Task: estimate the DFT-PBEsol result for BiGaSe3 (space group P21/m, no. 11).
Answer: volume 30.0 Å³ per atom

Task: estimate the DFT-r2SCAN result for TaNi4Ga (space group C2/m, no. 12).
Answer: volume 12.1 Å³ per atom

Q: What does PET-OMAD-S (machine-learned potential) give for V2WSi2 (space group P4/mbm, no. 127)?
A: The volume is 13.2 Å³ per atom.

Task: estimate the PET-OMat-S (machine-learned potential) result for Mo4Cr3 (space group I4/mmm).
Answer: volume 14.1 Å³ per atom

Task: estimate the DFT-r2SCAN result for Nb2TiVO8 (space group Imm2).
Answer: volume 11.1 Å³ per atom

Q: What does DFT-r2SCAN give for Y2Sc6Sb3As5 (space group Imm2, no. 44)?
A: The volume is 23.6 Å³ per atom.

Task: estimate the PBEsol0 result for AlIn5Sb6 (space group P31m, no. 157).
Answer: volume 32.7 Å³ per atom

Q: What does DFT-HSE06 give for FrAlPo2 (space group C2/c, no. 15)?
A: The volume is 46.1 Å³ per atom.

Task: estimate the DFT-HSE06 result for TaIrCu2Ni2 (space group Imm2, no. 44).
Answer: volume 12.3 Å³ per atom

Q: What does DFT-PBEsol give for La2FeMoCu2Al10 (space group C2)?
A: The volume is 17.7 Å³ per atom.

Q: What does DFT-PBEsol give for Mo4C3 (space group R3m, no. 160)?
A: The volume is 11.0 Å³ per atom.

Q: What does r2SCAN-L give for ZrVMoGa4 (space group I-4m2, no. 119)?
A: The volume is 15.8 Å³ per atom.

Task: estimate the DFT-PBEsol result for Zr4H3F (space group I-42m, no. 121).
Answer: volume 13.5 Å³ per atom

Task: estimate the DFT-r2SCAN result for Rb2Cs2Au8As3P (space group C222, no. 21).
Answer: volume 34.1 Å³ per atom

Q: What does rev-vdW-DF2 give for Sn2Te3 (space group C2/m, no. 12)?
A: The volume is 31.7 Å³ per atom.

Task: estimate the DFT-r2SCAN result for ZrSn3O8 (space group I-42m, no. 121).
Answer: volume 11.4 Å³ per atom

Task: estimate the MACE-MPA-0 (machine-learned potential) result for NbMoCr2C2 (space group P4mm, no. 99).
Answer: volume 11.3 Å³ per atom

Q: What does MACE-MPA-0+D3(BJ) (machine-learned potential) give for Cs2SrZn2Se4 (space group C2/m)?
A: The volume is 30.6 Å³ per atom.

Q: What does SevenNet-0 (machine-learned potential) give for La2Ag2O5 (space group C2/m, no. 12)?
A: The volume is 15.6 Å³ per atom.

Task: estimate the DFT-PBEsol result for Be2SnSiAs4 (space group I-4, no. 82).
Answer: volume 20.4 Å³ per atom

Q: What does DFT-PBEsol give for ZrTaC (space group C2/m, no. 12)?
A: The volume is 15.0 Å³ per atom.

Task: estimate the SevenNet-l3i5 (machine-learned potential) result for Ga2GeO (space group Fdd2, no. 43) (remark: doubtful: it relaxed to a cell whose proportions differ from the given one's by over 8%).
Answer: volume 17.6 Å³ per atom

Q: What does PET-OMat-S+D3(BJ) (machine-learned potential) give for Zr4I4BrCl3 (space group P1, no. 1)?
A: The volume is 27.6 Å³ per atom.

Measurements on YNbO4 (C2/c) find a volume of 12.22 Å³/atom (diffraction).
Task: estimate the SevenNet-l3i5 (machine-learned potential) result for scheelite yttrium niobate.
Answer: volume 12.9 Å³ per atom